{"compound": "LaYAl2O6", "space_group": "R32", "system": "-2.4% biaxial strain in the (0001) plane, other dimensions held", "method": "HSE06@PBE", "computed min. direct gap [eV]": 6.552}
{"compound": "In3GaSe4", "space_group": "Pm", "system": "-3.6% uniaxial strain along [100], other dimensions held", "method": "HSE06@PBE", "computed min. direct gap [eV]": 1.240}
{"compound": "ordered GaP0.8As0.2", "space_group": "R3m, rhombohedral", "experiment": "GaP0.8As0.2 (alloy, F-43m): smallest direct gap 2.44 eV (polycrystal, 1e+17 carriers per cm³, 300 K, electroreflectance)", "method": "PBEsol", "computed min. direct gap [eV]": 1.266}
{"compound": "phosphorus(V) fluoride (PF5)", "space_group": "P63/mmc, hexagonal", "system": "[1-100], [0001] shear strain component = +6.75%", "method": "PBEsol+D3(BJ)", "computed min. direct gap [eV]": 7.095}
{"compound": "magnesium metasilicate (MgSiO3)", "space_group": "Cm, monoclinic", "system": "pressurized to 5 GPa", "experiment": "MgSiO3 (enstatite, Pbca) at ambient pressure: band gap 8.8 eV (300 K, normal-incidence specular reflectance)", "method": "PBEsol", "computed min. direct gap [eV]": 1.826}
{"compound": "FeSi-type osmium monosilicide", "space_group": "P213, cubic", "system": "(111) plane strained biaxially by -1%", "experiment": "unstrained OsSi (P213): band gap 0.34 eV (direct)", "method": "r2SCAN", "computed min. direct gap [eV]": 0.691}
{"compound": "lead dibromide (PbBr2)", "space_group": "Cmce, orthorhombic", "system": "(001) plane strained biaxially by +1%", "experiment": "unstrained PbBr2 (Pnma): band gap 4.23 eV (from exciton spectrum)", "method": "GW (G₀W₀@LDA)", "computed min. direct gap [eV]": 3.841}
{"compound": "Pt3Ta2Se8", "space_group": "Pbam, orthorhombic", "method": "PBE0@PBE", "computed min. direct gap [eV]": 1.934}
{"compound": "half-Heusler TiPtSn", "system": "(001) plane strained biaxially by -3%", "method": "r2SCAN", "computed min. direct gap [eV]": 1.642}
{"compound": "SrPbPCl", "system": "sheet", "method": "PBE0@PBE", "computed min. direct gap [eV]": 2.784}
{"compound": "GeSi2O6", "space_group": "C2, monoclinic", "method": "rSCAN", "computed min. direct gap [eV]": 5.428}
{"compound": "ordered In0.75Al0.25N", "space_group": "Pm, monoclinic", "system": "-2% axial strain in the [100] direction", "method": "PBE0@PBE", "computed min. direct gap [eV]": 2.078}
{"compound": "Mg2LaTaO6", "space_group": "C2/m, monoclinic", "method": "revPBE", "computed min. direct gap [eV]": 3.353}
{"compound": "AgAuClI", "space_group": "Pmm2, orthorhombic", "method": "PBE0@PBE", "computed min. direct gap [eV]": 1.713}
{"compound": "InAlO3", "space_group": "R3c, rhombohedral", "system": "(0001) plane strained biaxially by +2%", "method": "PBEsol", "computed min. direct gap [eV]": 2.192}
{"compound": "BaTiO3", "space_group": "Pm-3m", "system": "on the lattice of SrTiO3", "experiment": "unstrained BaTiO3 (Pm-3m): band gap 3.41 eV (thermal gap from high-temperature equilibrium conductivity (above 600 C), conductivity minimum vs PO2)", "method": "PBEsol", "computed min. direct gap [eV]": 1.902}
{"compound": "CdI2-type tin(IV) selenide", "system": "+1% axial strain in the [1-100] direction", "experiment": "unstrained SnSe2 (CdI2 type, P-3m1): smallest direct gap 1.97 eV (single crystal, 77 K, allowed direct transitions, optical absorption edge)", "method": "rev-vdW-DF2", "remark": "doubtful: the gap is so narrow that the bands may be crossed or inverted", "computed min. direct gap [eV]": 0.328}
{"compound": "HfGeSi4N8", "space_group": "R3m, rhombohedral", "method": "HSE06@PBE", "computed min. direct gap [eV]": 2.896}
{"compound": "HgAsNI2", "space_group": "Amm2", "system": "on the lattice of HgPNI2", "method": "LDA", "computed min. direct gap [eV]": 1.080}
{"compound": "HfGeSiN4", "space_group": "Cm", "method": "PBE0@PBE", "computed min. direct gap [eV]": 2.283}
{"compound": "Cd2SSe", "space_group": "Pmn21", "system": "+3.6% shear strain between [100] and [010]", "method": "PBE0", "computed min. direct gap [eV]": 2.395}
{"compound": "ordered PbS0.2Te0.8", "space_group": "I4/mmm, tetragonal", "system": "pressurized to 3 GPa", "method": "HSEsol", "computed min. direct gap [eV]": 0.433}
{"compound": "zirconium oxide sulfide (ZrOS)", "space_group": "F-43m, cubic", "method": "PBEsol", "computed min. direct gap [eV]": 1.501}
{"compound": "KSbS2", "space_group": "R-3m, rhombohedral", "experiment": "KSbS2 (C2/c): band gap 1.67 eV (polycrystal, 300 K, database entry flagged as not calculated)", "method": "HSE06@PBE", "computed min. direct gap [eV]": 2.022}